Computed values

We ran DFT-PBEsol on BeZn3Te4 (P3m1) and found that its ΔHf is -0.36 eV/atom.
We ran PET-OMat-S (machine-learned potential) on tetragonal Ti3Pt2Si (P4/mmm, No. 123) and found that its atomic volume is 15.2 A^3/atom.
We ran DFT (r2SCAN) on NiAs-type SnCu (P6_3/mmc, No. 194) (biaxially strained by +2.4% in the (10-10) plane) and found that its lowest q = 0 optical phonon frequency ν_opt (minus sign if imaginary) is 103.7 1/cm.
We ran DFT (r2SCAN) on monoclinic ordered Sc0.75In0.25N (C2/m, No. 12) (remark: without LO-TO splitting) and found that its highest Γ-point phonon frequency is 626 1/cm.
When hexagonal TaCuSn (P6_3/mmc, No. 194) is calculated with DFT-PBEsol, the lowest q = 0 optical phonon frequency ν_opt (minus sign if imaginary) is 77.29 1/cm.
We ran DFT-PBEsol on monoclinic Sn2PbSi (C2, No. 5) (in the unit cell of Sn2GeSi) and found that its electronic density of states near the Fermi level (within about 0.2 eV) is 0.058 states/eV per atom.
We ran PET-OMat-S (machine-learned potential) on tetragonal SrNiSi (P4/nmm, No. 129) and found that its atomic volume is 23.8 A^3/atom.
We ran DFT-PBEsol on BiGaO3 (Cm) (+2% biaxial strain in the (001) plane) and found that its atomic volume is 13.2 A^3/atom.
We ran WC on orthorhombic InAlGa2P2Bi2 (Amm2, No. 38) (remark: doubtful: it includes the strain energy of another functional's geometry) and found that its E_mix (ref. InGa3P2Bi2 and InAl3P2Bi2, both Amm2) is 2.589 meV/atom.
When tetragonal HfV3P2 (I4mm, No. 107) is calculated with MS-B86bl, the atomic volume is 14.0 A^3/atom.
We ran DFT-PBEsol on orthorhombic ordered ZnSe0.8Te0.2 (Imm2, No. 44) and found that its unit-cell edge length a is 4.049 Å, its b-axis length is 20.24 Å, its unit-cell parameter c is 5.709 Å, its theoretical density is 5.469 g/cm^3, its average nearest-neighbor distance ⟨dNN⟩ is 2.455 Å and its mean Se–neighbor distance (4 nearest neighbors) is 2.450 Å.
When trigonal HfTi2S5Se (P3m1, No. 156) is calculated with rVV10, the electronic density of states near the Fermi level (within about 0.2 eV) is 0.169 states/eV per atom, the GH is 25.74 GPa, the VRH Young's modulus is 63.73 GPa, the elastic constant C11 is 132.6 GPa, the elastic constant C12 is 29.18 GPa and the elastic constant C13 is 11.88 GPa.
When tetragonal TiNbZn2 (P4/mmm, No. 123) (-2% [100] uniaxial strain) is calculated with DFT-PBEsol (remark: without LO-TO splitting), the highest Γ-point phonon frequency is 297 1/cm.
When stishovite (SiO2) (P42/mnm) (-1% uniaxial strain along [100]) is calculated with DFT (r2SCAN), the unit-cell parameter c is 2.677 Å, the theoretical density is 4.285 g/cm^3, the average nearest-neighbor distance ⟨dNN⟩ is 1.762 Å, the smallest first-neighbour distance of oxygen is 1.762 Å, the longest O–neighbour distance in the first coordination sphere is 1.803 Å and the strain averaged over the two transverse directions is 0.271 %. In the lab, unstrained SiO2 (stishovite (rutile structure), P42/mnm) shows a density of 4.29 g/cm³ (298 K). In the lab, unstrained SiO2 (stishovite, P42/mnm) shows a = 4.18, c = 2.65 Å (298 K).
We ran hybrid DFT (HSE06) on rhombohedral ordered PbSe0.8Te0.2 (R-3m, No. 166) (4 GPa) and found that its theoretical E_gap is 0.59 eV.
We ran DFT-PBEsol on rhombohedral Pb3Sn2SeTe4 (R-3m, No. 166) (biaxially strained by +1.6% in the (11-20) plane) (remark: without LO-TO splitting) and found that its highest Γ-point phonon frequency is 133 1/cm.
We ran DFT-PBEsol on NiO (R-3m) (-0.75% uniaxial strain along [11-20]) and found that its net magnetic moment μ is 0.00 Bohr magnetons per atom.
When cubic ZnAg3 (Pm-3m, No. 221) is calculated with DFT (r2SCAN), the atomic volume is 16.5 A^3/atom.
We ran PET-MAD-S 1.6 (machine-learned potential) on tetragonal TiSnO4 (I4_1md, No. 109) and found that its E_mix (ref. TiO2 and SnO2, both P42/mnm) is 37.22 meV/atom.
When Ca2InGaN2 (P4mm) (at 3 GPa) is calculated with DFT (LDA), the electronic density of states near the Fermi level (within about 0.2 eV) is 0.136 states/eV per atom.
When tetragonal Pd3Au (I4/mmm, No. 139) is calculated with hybrid DFT (HSE06), the electronic density of states near the Fermi level (within about 0.2 eV) is 0.915 states/eV per atom and the Fermi velocity averaged over the Fermi surface is 4.018 10⁵ m/s.
When orthorhombic CaHN (Pnma, No. 62) is calculated with optB86b-vdW, the theoretical minimum direct band gap is 2.110 eV.
When tetragonal NbVN (P4/nmm, No. 129) is calculated with vdW-DF3-opt2, the ΔHf is -1.02 eV/atom.
When tetragonal cadmium selenogallate (P-42m, No. 111) is calculated with PET-OMat-S (machine-learned potential), the atomic volume is 27.0 A^3/atom. As measured, CdGa2Se4 (I-4) has a volume of 25.28 Å³/atom (diffraction).